Q: What does AM05 give for V (vanadium metal) in Im-3m (-2% equibiaxial strain in (111))?
A: The DOS near E_F (about ±0.2 eV) is 1.738 states/eV per atom, the Fermi-surface average of v_F is 3.996 10⁵ m/s, the strain energy is 3.824 meV per atom and the average in-plane stress (σ_xx + σ_yy)/2 (tensile > 0) is -3.117 GPa.

Q: What does MS-PBEl give for PuIr3B2 in P6/mmm?
A: The DOS near E_F (about ±0.2 eV) is 1.040 states/eV per atom, the spin polarization near E_F is 89.17 % and the largest local magnetic moment (spin contribution) is 5.207 μ_B.

Q: What does PET-OMat-S (machine-learned potential) give for CaAg2 in P6/mmm?
A: The volume is 24.0 Å3/atom.
Measurements on CaAg2 (Imma) find a volume of 23.05 Å³/atom (diffraction).

Q: What does r²SCAN+rVV10 give for V6NiP in Pm-3?
A: The DOS near E_F (about ±0.4 eV) is 1.008 states/eV per atom, the spin polarization near E_F is 5.37 % and the largest local magnetic moment (spin contribution) is 0.450 μ_B.

Q: What does r2SCAN meta-GGA give for ordered FrBr0.2Cl0.2I0.6 in P1 (Cm chemical order, 42% hetero-pairs)?
A: The relative energy vs. the Cm ordering with 37% heteroatomic pairs is -0.372 meV per atom.

Q: What does r2SCAN meta-GGA give for CsCrSb2S7 in C2?
A: The largest local magnetic moment (spin contribution) is 2.872 μ_B.

Q: What does HSE06 hybrid DFT give for AgBGeS4 in I-4?
A: The calculated minimum direct energy gap is 3.319 eV.

Q: What does EAM (force field) give for W3Co2Al3 in P-62m (remark: without LO-TO splitting)?
A: The maximum zone-center phonon frequency (no LO-TO splitting) is 261 cm^-1.

Q: What does DFT (PBEsol) give for Au4CoSn2S7 in C2 (remark: not the ground state; doubtful: the gap is so narrow that the bands may be inverted)?
A: The m_h* (harmonic average over directions) is 2.093 m₀.

Q: What does r2SCAN meta-GGA give for PuGe2 in C2/c (ε_[001] = +0.75%, uniaxial)?
A: The calculated VBM–CBM gap is 0.00 eV.

Q: What does r2SCAN meta-GGA give for Ti3Co3RuAl in C2221?
A: The DOS near E_F (about ±0.4 eV) is 0.398 states/eV per atom, the spin polarization near E_F is 79.48 % and the largest local magnetic moment (spin contribution) is 1.214 μ_B.

Q: What does r²SCAN+D3(BJ) give for PdGeSe4 in P2/m (+2% equibiaxial strain in (100))?
A: The first-shell Ge bond distance (max.) is 2.578 angstrom and the perpendicular strain ε_⊥ along the (100) normal is -2.506 %.

Q: What does rMS-RPBEl give for Ca3Ag2Ga in P4/mmm?
A: The E_form is -0.32 eV/atom.

Q: What does DFT (PBEsol) give for Pt4NiCu5 in P4/mmm (same cell size and shape as Pt4AuCu5)?
A: The DOS near E_F (about ±0.2 eV) is 1.075 states/eV per atom, the spin polarization near E_F is -21.12 % and the largest local magnetic moment (spin contribution) is 0.339 μ_B.

Task: estimate the MS0 result for Hf6Co4Cu5Au in Amm2 (-1.6% uniaxial strain along [001]).
Answer: calculated VBM–CBM gap 0.00 eV

Q: What does PBEsol0 give for InGaTe2 in I4/mcm (remark: doubtful: it includes the strain energy of another functional's geometry)?
A: The total-energy difference E − E_I222 is -45.69 meV per atom.